Computed values

According to PBE, O₈Si₂VY (I4̄m2) (on the lattice of InSi2VO8) (remark: doubtful) has an average electron effective mass of 2.64 mₑ.
According to PBE, RuAs4 (P21/c) (+1% biaxial strain in the (100) plane) has a lattice parameter along the a axis of 5.041 angstrom, a b-axis lattice constant of 5.143 angstrom, a c of 7.646 angstrom, a density ρ of 6.814 g/cc, a ⟨dNN⟩ of 2.466 angstrom and a minimum distance from As to its nearest neighbors of 2.453 angstrom.
According to PBE, Zr3GeO8 (Pmmm) (remark: doubtful) has an average high-frequency dielectric constant of 5.183 and a long-wavelength index of refraction (isotropic average) of 2.277.
According to PBEsol, AlC₄Hf₆Si (P6̄m2) has a ΔEf of -0.9 eV/atom.
According to PBE+D3(BJ), NbReSe₈W₂ (P3m1) has a magnetic moment per atom of 0.0 Bohr magnetons per atom.
At the PBE level, wurtzite MgO shows an average electron effective mass of 0.32 mₑ.
At the r²SCAN level, Sb₂SrZn₂ (P3̄m1) (remark: doubtful) shows a mean density of states in a window of roughly ±0.2 eV centred on EF of 0.020 states/eV per atom.
At the PBE level, Ir3Ni3GeSi2 (P-6) (-2.25% biaxial strain in the (0001) plane, other dimensions held) shows a mean density of states in a window of roughly ±0.2 eV centred on EF of 0.519 states/eV per atom, a strain energy per atom of 20.02 meV atom⁻¹ and a ⟨σ∥⟩ (tension positive) of -11.84 GPa.
At the LDA level, LaAl6 (Pm-3m) shows a V/N of 30 Å3/atom.
At the PBEsol+D3 level, AlAs₃GaIn (Cm) (+0.5% uniaxial strain along [001]) shows an average electron effective mass of 0.05 mₑ.
At the PBE level, VHI (P63/mmc) shows a lattice parameter along the a axis of 4.802 angstrom, a c of 7.146 angstrom, a density ρ of 4.162 g/cc and a ⟨dNN⟩ of 2.115 angstrom.
At the WC level, Pt (Fm3̄m) shows a V/N of 15 Å3/atom. When Pt (Fm-3m) is measured, the volume is 15.08 Å³/atom (diffraction).